Calculated properties

Task: estimate the TM result for cubic Hf$_2$Zr$_6$ON in Fm$\bar{3}$m.
Answer: electronic density of states near the Fermi level (within about 0.2 eV) 0.800 states/eV per atom

Task: estimate the PBE0 result for BaSc4O7 in Pmn21 (on the lattice of BaGa4O7).
Answer: calculated minimum direct energy gap 6.738 eV and median optical excitation energy 10.75 eV

Q: What does PBEsol give for tetragonal LiAgGeN$_2$ in P$\bar{4}$m2?
A: The incompressibility is 114 GPa.

Task: estimate the PBEsol result for cubic Ni$_7$Mg in Fm$\bar{3}$m (+1% biaxial strain parallel to (001)).
Answer: volumetric mass density 8.230 g/cm^3, mean nearest-neighbour (NN) spacing 2.485 Å, shortest bond length from Ni to its first coordination sphere 2.485 Å, longest Ni–neighbour distance in the first coordination sphere 2.513 Å and strain perpendicular to the (001) plane -1.249 %

Task: estimate the PBEsol result for AuSn2Sb3 in Cc.
Answer: electronic density of states near the Fermi level (within about 0.4 eV) 0.201 states/eV per atom

Q: What does PBEsol give for hexagonal ZnPd$_3$ in P6$_3$/mmc (in the unit cell of MnPd$_3$)?
A: The incompressibility is 172 GPa.

Task: estimate the PBEsol result for orthorhombic Ni$_2$Pd$_2$Sn$_3$ in Amm2.
Answer: ΔE$_f$ -0.2 eV/atom

Q: What does PBEsol give for 36H-silicon carbide in P3m1 (-0.5% biaxial strain parallel to (0001))?
A: The wavenumber of the lowest-lying optical phonon at the Brillouin zone centre (negative if imaginary) is 25.77 cm⁻¹, the mean clamped-ion dielectric constant is 7.160, the directionally averaged long-wavelength refractive index is 2.676 and the refractive index difference n$_e$ − n$_o$ is 0.056.
Measurements on unstrained SiC (F-43m) find an electronic permittivity of 6.52. Measurements on unstrained SiC (phase not stated) find a size of the birefringence of 0.043 (single crystal, at 589 nm). Measurements on unstrained SiC (wurtzite, P63mc) find a refractive index of 2.648 (at 589.5 nm).